Calculated properties

HSE03 run on R8 Si in R-3, +1% biaxial strain in the (0001) plane finished: calculated min. direct gap = 1.371 eV [measured: unstrained Si (Fd-3m): smallest direct gap = 3.4 eV (298 K, at Γ)]
HSE06 hybrid DFT run on HfTiS2Se2, 2D slab (remark: doubtful: the step to a band edge, which was taken from another method's bands, may not hold here) finished: calculated min. direct gap = 0.638 eV
optB88-vdW run on MnPtAl4 in I4/mmm, no. 139 finished: electronic density of states near the Fermi level (within about 0.2 eV) = 0.398 states/eV per atom
DFT (PBE) run on Ga2B3N3P2 in Cm, no. 8 finished: calculated energy gap = 1.08 eV
PET-OMat-S (machine-learned potential) run on FeCo2Ni in P4/mmm, no. 123 (remark: without LO-TO splitting) finished: ω_max(Γ) = 275 1/cm
DFT (PBE) run on CoIrPt2CuAl5 in Pm finished: net spin moment = 0.04 μB per atom
PBE+D3(BJ) run on W3MoS8 in Imm2, no. 44, (010) plane strained biaxially by +0.8% finished: maximum distance from S to its first-shell neighbors = 2.413 Å, out-of-plane strain normal to (010) = -0.253 %
r²SCAN+D3(BJ) run on InGaSe2 in P-6m2, no. 187 finished: average volume per atom = 27.0 Å^3/atom
DFT (PBEsol) run on TeSO6 in R-3, no. 148 finished: static dielectric constant κ = 21.5
r2SCAN meta-GGA run on B19 WIr, shear strain of +3.38% between the [001] and [010] directions finished: electronic density of states near the Fermi level (within about 0.2 eV) = 0.593 states/eV per atom, average Fermi velocity = 5.902 10⁵ m/s, energy difference ΔE with respect to the unstrained lattice = 8.669 meV/atom, shearing stress (τ) = 5.467 GPa
PET-OMat-S (machine-learned potential) run on marcasite FeS2 finished: average volume per atom = 13.6 Å^3/atom [measured: volume = 13.61 Å³/atom (diffraction)]
DFT (PBE) run on Zr2Ge2TeO in P4mm, no. 99, under an applied pressure of 2.5 GPa finished: lattice parameter a = 3.512 Å, lattice constant c = 8.985 Å, density = 7.061 g/cc, mean nearest-neighbour distance = 2.619 Å, minimum first-shell distance around Zr = 2.521 Å, maximum distance from Zr to its first-shell neighbors = 2.893 Å
HSE06@PBE run on ferroelectric LiNbO3 in R3c, no. 161, (10-10) plane strained biaxially by -1% finished: calculated min. direct gap = 5.459 eV [measured: unstrained LiNbO3 (R3c): smallest direct gap = 3.8 eV (single crystal, optical absorption)]
AM05 run on BiRuFe2O6 in R3, no. 146, (0001) plane strained biaxially by +1% finished: net spin moment = 0.10 μB per atom
DFT (PBE) run on Pb2ScTaO6 in P4/mmm, no. 123 (remark: doubtful) finished: harmonic average of the effective mass of holes over crystal directions = 0.475 m_0
r2SCAN meta-GGA run on Ta3NbRu4 in Pmmm, no. 47, under an applied pressure of 3 GPa finished: lattice parameter a = 3.043 Å, length of lattice vector b = 6.086 Å, lattice constant c = 6.775 Å, density = 13.76 g/cc, mean nearest-neighbour distance = 2.703 Å, minimum first-shell distance around Nb = 2.813 Å